MgSn2O3 (Cmcm) | DFT (r2SCAN) | volume per atom: 16.5 A^3/atom
PrGaC (praseodymium gallium carbide) (C2/m) | DFT (r2SCAN) | volume per atom: 19.6 A^3/atom
orthorhombic LaGaO3 (Pnma) | DFT (r2SCAN) | volume per atom: 11.8 A^3/atom; vs experiment: volume = 11.78 Å³/atom (diffraction)
Fe₆Al₂C (iron aluminum carbide) (P4/mmm) | DFT (r2SCAN) | volume per atom: 11.5 A^3/atom
SmMn₆Sn₄Ge₂ (samarium manganese tin germanide) (P6/mmm) | DFT (r2SCAN) | volume per atom: 18.2 A^3/atom
AgCdGaTe3 (Cm) | DFT (r2SCAN) | volume per atom: 32.2 A^3/atom
K₂Mo₃O₁₀ (potassium molybdenum oxide) (C2/c) | r2SCANh | volume per atom: 16.2 A^3/atom; vs experiment: volume = 16.02 Å³/atom (diffraction)
Ti₃MgLa₂Sr₂O₁₂ (P1) | hybrid DFT (HSE06) | volume per atom: 12.0 A^3/atom
CuAu-ordered GaAlAs2 (P-4m2) | r2SCAN+rVV10 | volume per atom: 22.6 A^3/atom
intermetallic Ti₃Ni₄Al₂ (P3̄m1) | DFT (r2SCAN) | volume per atom: 12.9 A^3/atom
In2S (P-3m1) | r2SCAN+rVV10 | volume per atom: 24.8 A^3/atom
Ru₃Sc₃CP₂ (P6̄2m) | DFT (r2SCAN) | volume per atom: 13.9 A^3/atom
NaYO₂ (sodium yttrium oxide) (C2/c) | DFT (r2SCAN) | volume per atom: 13.6 A^3/atom; vs experiment: volume = 13.62 Å³/atom (diffraction)
V₃AlC₂ (vanadium aluminum carbide) (P6₃/mmc) | DFT (r2SCAN) | volume per atom: 10.9 A^3/atom
KNaMnO₂ (potassium sodium manganese oxide) (C2/m) | r2SCAN+U | volume per atom: 17.6 A^3/atom
BaB₆ (barium boride) (Pm3̄m) | DFT (r2SCAN) | volume per atom: 11.2 A^3/atom; vs experiment: volume = 11.11 Å³/atom (diffraction)
intermetallic LiSc₄Al₃ (R3̄m) | DFT (r2SCAN) | volume per atom: 19.6 A^3/atom
Tm2Hg (I4/mmm) | r2SCAN+rVV10 | volume per atom: 25.9 A^3/atom
MgCrTiP₃O₁₂ (R3c) | r2SCAN+U | volume per atom: 11.9 A^3/atom
Nd2Sn2O7 (Fd-3m) | DFT (r2SCAN) | volume per atom: 13.6 A^3/atom
Cu₆MnTaS₈ (copper manganese tantalum sulfide) (F4̄3m) | DFT (r2SCAN) | volume per atom: 20.2 A^3/atom
orthorhombic WTe₂ | vdW-DF3-opt2 | volume per atom: 25.9 A^3/atom
Ba₂As₂O₇ (P1̄) | DFT (r2SCAN) | volume per atom: 16.6 A^3/atom
NiSi₃P₄ (I4̄2m) | r2SCAN+rVV10 | volume per atom: 17.2 A^3/atom; vs experiment: volume = 17.22 Å³/atom (diffraction)
Tl₃ScSe₃ (thallium scandium selenide) (P2₁/m) | r2SCAN+rVV10 | volume per atom: 28.9 A^3/atom
CuIn₅Te₈ (copper indium telluride) (P4̄) | r2SCAN+rVV10 | volume per atom: 33.9 A^3/atom
intermetallic InBi (P6₃mc) | HSE06+D3 | volume per atom: 36.3 A^3/atom; vs experiment: InBi (P4/nmm): volume = 29.88 Å³/atom (diffraction)
Pu2Ga (P63/mmc) | DFT (r2SCAN) | volume per atom: 24.4 A^3/atom
AlZnSbTe (Pca2₁) | DFT-PBEsol | volume per atom: 28.5 A^3/atom
W₂As₃ (tungsten arsenide) (C2/m) | DFT (r2SCAN) | volume per atom: 17.5 A^3/atom
cubic ZrBaO₃ | r2SCAN+rVV10 | volume per atom: 14.8 A^3/atom; vs experiment: volume = 14.73 Å³/atom (diffraction)
ordered Sr₀.₅Ca₀.₅O₂ (C2) | r2SCANh | volume per atom: 13.8 A^3/atom